Computed values

DFT (PBEsol) predicts that a (11-20) slab of trigonal InAg (space group #156) (4.7-Å-thick slab) has a mean distance to the nearest neighbour of 2.769 Å, a distance between the film's outermost nuclei of 3.373 Å and a shortest distance between two atoms of 2.686 Å. PBEsol+U gives a (0 0 1) slab of monoclinic MnNaF4 (space group #14) (5.6-Å-thick slab) (remark: doubtful: it includes the strain energy of another functional's geometry) a surface energy of 0.37 J/m². PBE+D3(BJ) predicts that a free-standing 2D crystal of monoclinic GaCuI4 (space group #12) (1L) has a work function of 4.96 eV. DFT (LDA) predicts that Mg replacing In in orthorhombic SnInAg6 (space group #25) (on 1 of 4 sublattice sites) has a density of states within about 0.4 eV of the Fermi level of 0.300 states/eV per atom. DFT (PBE) gives a (0 1 0) slab of orthorhombic titanium monosilicide (space group #65) (4.2-Å-thick slab) a surface energy of 1.03 J/m². DFT (PBEsol) gives a (11-20) slab of ordered Sc0.5In0.5N (thickness of about 7 Å, with substitution of the outermost Sc by Al) an ionization potential of 5.62 eV. HSE03 predicts that the (10-10) surface of TlBiTe2 (space group R-3m) (5.3 Å film) has a calculated band gap of 0.26 eV. DFT (PBE) predicts that monoclinic ordered Si0.5Sn0.5 (space group #6) has a density of states within about 0.4 eV of the Fermi level of 0.119 states/eV per atom. rSCAN predicts that a (1 1 1) slab of cubic gold (space group #225) (4.7-Å-thick slab) has a work function of 5.49 eV. Experiment gives it a work function of 5.3 eV (single crystal, (111) face). DFT (PBEsol) gives wurtzite indium monoantimonide (space group #186) a volume of 34.7 Å³ per atom. Measurements on InSb (F-43m) find a volume of 34.12 Å³/atom (diffraction). DFT (r2SCAN) predicts that monoclinic Si5C3 (space group #8) has a density of states within about 0.2 eV of the Fermi level of 0.113 states/eV per atom. PET-OMAD-S (machine-learned potential) gives orthorhombic Ag2In2Au (space group #42) a volume of 19.3 Å³ per atom. DFT (PBEsol) gives a free-standing 2D crystal of trigonal HfSSe (space group #164) (layer count 4) an ionization potential of 5.85 eV. DFT (PBEsol) gives Hf3Ta2C5 (space group Immm) a density of states within about 0.4 eV of the Fermi level of 0.247 states/eV per atom. DFT (LDA) predicts that a free-standing 2D crystal of I-copper tungsten sulfide (space group #121) (1L) has a cleavage energy of 0.33 J/m². DFT (PBEsol) predicts that a (0 1 0) slab of monoclinic NiPdGe2 (space group #11) (7.1-Å-thick slab) has a work function of 4.46 eV. DFT (PBEsol) gives the (10-10) surface of hcp Ru (space group P63/mmc) (9.3 Å film) a mean distance to the nearest neighbour of 2.592 Å, a distance between the film's outermost nuclei of 7.524 Å and a shortest distance between two atoms of 2.571 Å. SCAN predicts that monoclinic Al6WTi (space group #12) has a density of states within about 0.4 eV of the Fermi level of 0.266 states/eV per atom. PBE+D3(BJ) predicts that a free-standing 2D crystal of PbGeS3 has an ionization potential of 5.72 eV. DFT (PBE) gives a (0 1 0) slab of orthorhombic W2TaTi (space group #35) (9.2-Å-thick slab) a calculated band gap of 0.00 eV. PET-MAD-S 1.6 (machine-learned potential) predicts that a free-standing 2D crystal of monoclinic NbW3Se2Te6 (space group #6) (1L) (remark: doubtful: it includes the strain energy of another functional's geometry) has an energy of formation of -0.28 eV per atom. PBE+D3(BJ) gives a sheet of SiP2 (space group Pbam) (1 layer) a mean distance to the nearest neighbour of 2.258 Å, a height between the outermost atoms of 5.581 Å, a lattice constant a of 3.438 Å and a lattice constant b of 9.739 Å. DFT (r2SCAN) gives trigonal Nb3TiC2N2 (space group #156) an energy of formation of -0.86 eV per atom. DFT (PBE) predicts that a neutral Hf antisite on the Nb site (site 1 of 3) in monoclinic Nb3Zr2HfN6 (space group #6) (24 atoms/cell) has a density of states within about 0.4 eV of the Fermi level of 0.317 states/eV per atom. PBE+D3(BJ) gives a free-standing 2D crystal of monoclinic ordered GeAs0.5P0.5 (space group #8) (layer count 2) (remark: doubtful) an electron affinity of 4.09 eV. DFT (PBEsol) gives a (0 1 0) slab of monoclinic GeSn2N4 (space group #11) (6.6-Å-thick slab) an ionization potential of 5.87 eV. rev-vdW-DF2 predicts that tetragonal As2S2Se (space group #109) has a hole mass (harmonic mean over directions) of 0.689 m_e. DFT (PBE) gives Ge3N4 (space group P31c) a lattice constant a of 8.304 Å and a lattice constant c of 6.006 Å. When it is measured, a = 8.202, c = 5.941 Å (α). PW91 gives a (010) slab of nickel monosilicide (~10 Å thick) a density of states within about 0.2 eV of the Fermi level of 0.353 states/eV per atom. bond-order (force field) gives Cd5Se4Te (space group I-4m2) a volume of 28.7 Å³ per atom. PET-OMat-S (machine-learned potential) gives the (100) surface of AuSn2Sb2 (space group Aea2) (9.9 Å film) a surface energy of 0.17 J/m². DFT (PBE) predicts that tetragonal ordered AlAs0.5P0.5 (space group #115) has a calculated band gap of 1.26 eV.